Benchmark for LaPd2P2 (I4/mmm)

Lattice constant c
- calculated, PBEsol: 9.889 Å
- calculated, PBE: 9.998 Å
- experiment: 9.857 Å (ThCr2Si2 type, X-ray powder diffraction)
- experiment: 9.89 Å (powder XRD)

Lattice constant a
- calculated, PBE: 4.218 Å
- calculated, PBEsol: 4.156 Å
- experiment: 4.188 Å